Simulation summary

rigid-ion Morse (force field) predicts that orthorhombic ordered Zr0.5Ti0.5O2 (space group #65) (+1.2% biaxial strain in the (001) plane) has an energy relative to the unstrained cell of 4.740 meV/atom and a mean in-plane stress, positive in tension of 5.354 GPa.

GW (G0W0 from PBE) predicts that trigonal Mg2CdZnO4 (space group #156) (+6.75% shear strain between [1-100] and [0001]) has a calculated smallest direct gap of 2.047 eV.

r²SCAN predicts that CsPdFeF5 (space group Imma) has a net moment of 0.00 μB/atom.

PBE+D3(BJ) predicts that monoclinic SnSSe (space group #12) (+2% uniaxial strain along [010], other dimensions held) has an energy relative to the unstrained cell of 2.949 meV/atom and a uniaxial stress, positive in tension of 2.100 GPa.

SCAN gives L12 TiZn3 (space group #221) a density of states within about 0.2 eV of the Fermi level of 0.712 states/eV per atom and a mean Fermi velocity of 3.912 10⁵ m/s.

GW (G0W0 from PBEsol) predicts that monoclinic SnGeSi2O8 (space group #10) (+3% uniaxial strain along [010]) has a calculated band gap of 3.94 eV.

MACE-MPA-0 (machine-learned potential) gives tetragonal Mg2FeVO6 (space group #123) a volume of 11.0 Å³/atom.

GGA-PBEsol predicts that Nb4VS8 (space group P63/mmc) has a net moment of 0.12 μB/atom.

GGA-PBEsol gives monoclinic Pb3Hg2Te5 (space group #12) (-1.2% biaxial strain in the (100) plane) a density of states within about 0.2 eV of the Fermi level of 0.317 states/eV per atom, an energy relative to the unstrained cell of 1.536 meV/atom and a mean in-plane stress, positive in tension of -0.683 GPa.

r²SCAN predicts that AuCu3-type ScIn3 (space group #221) (-1% biaxial strain in the (111) plane) has a volume of 22.5 Å³/atom. Measurements on unstrained ScIn3 (Pm-3m) find a volume of 22.18 Å³/atom (diffraction).

rigid-ion Morse (force field) predicts that tetragonal Ba3TiO5 (space group #140) (-0.5% biaxial strain in the (110) plane) has an energy relative to the unstrained cell of 0.323 meV/atom and a mean in-plane stress, positive in tension of -0.583 GPa.

r²SCAN gives In3As2Sb (space group P1) (+0.75% biaxial strain in the (010) plane) a volume of 31.0 Å³/atom.

PBEsol+D3(BJ) predicts that tetragonal ordered Mg0.5Zn2.5Sb2 (space group #111) has a calculated band gap of 0.00 eV.

GGA-PBEsol predicts that orthorhombic As2O3 (space group #43) has a volume of 17.7 Å³/atom. In the lab, As2O3 (P21/c) shows a volume of 15.30 Å³/atom (diffraction).

PBE0 gives rhombohedral LaAlO3 (space group #167) (+0.75% uniaxial strain along [11-20]) a calculated smallest direct gap of 6.043 eV. Measurements on unstrained LaAlO3 (perovskite, R-3c) find a band gap of 5.6 eV.

MACE-MPA-0 (machine-learned potential) gives CuPt-type In0.5Ga0.5As (+2% biaxial strain in the (0001) plane) (remark: without LO-TO splitting) a top optical phonon of 233 cm-1.